Crystal	Space group	System	Method	Remark	Result	expt.
orthorhombic RhV	No. 51	-	r²SCAN+SOC	-	mean atomic volume 13.4 A^3/atom	RhV (P4/mmm): volume = 13.58 Å³/atom (diffraction)
tetragonal Hf2GeSiO8	No. 82	-	MS2	doubtful: it includes the strain energy of another functional's geometry	enthalpy of formation -3.05 eV per atom	-
NbNi2Al	P4/mmm	-	DFT-PBEsol	doubtful	average Fermi velocity 4.382 10⁵ m/s	-
monoclinic C4H4N8O2	No. 14	at 3 GPa	r²SCAN+D3(BJ)	-	distance from C to its farthest first-shell neighbor 1.411 Å; ΔV/V0 -10.93 %	-
triclinic C5H5NTe3	No. 2	-	PET-OMat-S+D3(BJ) (machine-learned potential)	-	mean atomic volume 13.8 A^3/atom	-
trigonal Sn2Ta2S7Se	No. 156	-	r²SCAN+D3(BJ)	-	mean atomic volume 21.5 A^3/atom	-
tetragonal Rh2YSi2	No. 139	-	DFT-PBEsol	-	calculated VBM–CBM gap 0.00 eV	-
cubic cobalt(III) fluoride	No. 221	-	DFT-r2SCAN	-	magnetic moment per atom 1.00 Bohr magnetons per atom	-
trigonal ScGe2SbTe5	No. 156	at 3 GPa	DFT (LDA)	doubtful: the gap is so narrow that the bands may be inverted	electron effective mass m* 0.45 m_e	-
orthorhombic Ni4PdPtRu2	No. 25	+1% biaxial strain in the (010) plane	PET-OMAD-S (machine-learned potential)	-	mean atomic volume 12.4 A^3/atom	-
rhombohedral AgCaTeCl	No. 166	-	rev-vdW-DF2	-	electron effective mass m* 0.25 m_e	-
triclinic C10H20MgO12	No. 2	-	HSE06+D3(BJ)	doubtful	directionally averaged hole effective mass (harmonic mean) 4.297 m_e	-